First-principles data

[r²SCAN] MnP-type ZrTe (Pnma): lattice constant a = 7.437 Å, lattice constant b = 3.811 Å, lattice constant c = 6.996 Å, density = 7.331 g/cm³, mean distance to the nearest neighbour = 2.885 Å, shortest distance from Te to its first shell of neighbours = 2.885 Å; vs measured: a = 7.391, b = 3.772, c = 6.943 Å (293 K, diffraction, on the paper's own axes)
[HSE06] BaSrRhH5 (Imm2), +2.4% uniaxial strain along [100]: lattice constant a = 5.506 Å, lattice constant b = 5.547 Å, lattice constant c = 7.932 Å, density = 4.564 g/cm³, mean distance to the nearest neighbour = 1.966 Å, shortest distance from Rh to its first shell of neighbours = 1.679 Å
[HSE06] orthorhombic CaZrO3 (Pnma), at 4 GPa: lattice constant a = 5.726 Å, lattice constant b = 7.947 Å, lattice constant c = 5.536 Å, density = 4.728 g/cm³, mean distance to the nearest neighbour = 2.127 Å, shortest distance from O to its first shell of neighbours = 2.080 Å; vs measured: CaZrO3 (perovskite type, Pnma) at ambient pressure: density = 4.621 g/cm³ (X-ray cell volume); CaZrO3 (perovskite, Pnma): a = 4.02 Å (on the paper's own axes)
[r2SCAN+D3(BJ)] Pt4S7Se3Sn (P3m1), under 3 GPa: lattice constant a = 3.611 Å, lattice constant c = 24.80 Å, density = 8.065 g/cm³, mean distance to the nearest neighbour = 2.445 Å, shortest distance from Se to its first shell of neighbours = 2.470 Å, longest distance from Se to its first shell of neighbours = 2.640 Å
[PBEsol] MnCuSn (I4mm), at 8 GPa: lattice constant a = 3.131 Å, lattice constant c = 8.849 Å, density = 9.079 g/cm³, mean distance to the nearest neighbour = 2.599 Å, mean distance from the Mn site to its 10 nearest neighbours = 2.709 Å
[r²SCAN] TaCrW2C3 (tantalum chromium tungsten carbide) (R3m), under 12 GPa: lattice constant a = 3.010 Å, lattice constant c = 28.33 Å, density = 14.27 g/cm³, mean distance to the nearest neighbour = 2.070 Å, shortest distance from C to its first shell of neighbours = 1.909 Å, longest distance from C to its first shell of neighbours = 2.249 Å
[PBEsol] FeCoPtNi intermetallic (Pmmm), ε_biax = -1% in the (001) plane: lattice constant a = 3.547 Å, lattice constant b = 3.572 Å, lattice constant c = 3.722 Å, density = 12.98 g/cm³, mean distance to the nearest neighbour = 2.517 Å, shortest distance from Fe to its first shell of neighbours = 2.517 Å
[PBEsol] Ta3WCo8 intermetallic (R3m), ferromagnetically ordered: lattice constant a = 4.688 Å, lattice constant c = 22.96 Å, density = 13.65 g/cm³, mean distance to the nearest neighbour = 2.457 Å